Computed values

According to revPBE, RhTi in P-6m2 (in the unit cell of TiCo) has a density of states within about 0.2 eV of the Fermi energy of 1.078 states/eV per atom and a mean carrier speed at the Fermi energy of 3.092 10⁵ m/s.
At the DFT (PBE) level, AgInSn in Cm ((010) plane strained biaxially by +1%) shows a distance from Ag to its farthest first-shell neighbor of 3.160 Å and a lattice strain perpendicular to the (010) planes of -1.222 %.
At the PW91 level, CoCuGe2 in Pmn2_1 ((100) plane strained biaxially by +1%) shows a density of states within about 0.2 eV of the Fermi energy of 0.399 states/eV per atom.
At the MACE-MPA-0 (machine-learned potential) level, MnNPSn in P3m1 (-1% strain applied along the [1-100] axis) shows a volume per atom of 16.7 A^3/atom.
Experimentally, Mg (P63/mmc) has a volume of 23.24 Å³/atom (diffraction). At the DFT (PBE) level, hcp Mg (hexagonal close-packed starting structure) shows a volume per atom of 22.8 A^3/atom.
According to DFT (r2SCAN), CdHgS2 in R3m ((0001) plane strained biaxially by -1.2%) has a calculated E_g^dir of 0.507 eV.
According to PET-OMat-S (machine-learned potential), CGe11 in P3m1 ((0001) plane strained biaxially by +1.6%) has a volume per atom of 22.5 A^3/atom.
Experiment gives unstrained CdS (P63mc) a static permittivity of 9.5 (single crystal, surface-wave substrate). According to DFT (PBEsol), CdS in P63/mmc (+2% uniaxial strain along [11-20]) (remark: doubtful) has a static dielectric constant of 31.3.
At the PET-OMat-S (machine-learned potential) level, GaMn2Rh in P4/mmm shows a B_0 of 139 GPa.
According to DFT (r2SCAN), Ba2ScNbO6 in P4/mmm (+3% uniaxial strain along [110]) has an average transverse strain of -0.689 %.
According to DFT (PBE), B2NP in R3m has an a-axis lattice constant of 2.915 Å, a c lattice constant of 14.48 Å, a mass density of 3.114 g cm⁻³ and a mean NN distance of 1.694 Å.
According to RPBE, YGa3O6 in R3 (remark: doubtful: it includes the strain energy of another functional's geometry) has a heat of formation of -2.02 eV/atom.
At the DFT (LDA) level, Ge5Sn in P3m1 (at 3 gigapascals) shows a density of states within about 0.2 eV of the Fermi energy of 0.062 states/eV per atom.
Experimentally, O3Re (Pm-3m) has a volume of 13.02 Å³/atom (diffraction). According to DFT (PBE), cubic O3Re has a volume per atom of 13.6 A^3/atom.
At the DFT (r2SCAN) level, GeHfO4 in P4/mmm shows a heat of formation of -2.38 eV/atom.
According to rSCAN, AsBInSb in R3m has a density of states within about 0.2 eV of the Fermi energy of 0.327 states/eV per atom and a mean carrier speed at the Fermi energy of 9.238 10⁵ m/s.